DFT results

Calculations on TaW3S8 (Cm) with r2SCAN+rVV10 (remark: doubtful) yield a density of states within about 0.4 eV of the Fermi level of 0.214 states/eV per atom. As measured, InSb (F-43m) has a formation enthalpy of -34.1 kJ/mol (298 K, tin solution calorimetry). With DFT (PBE), we obtain for InSb (indium antimonide) a formation energy of -0.12 eV per atom.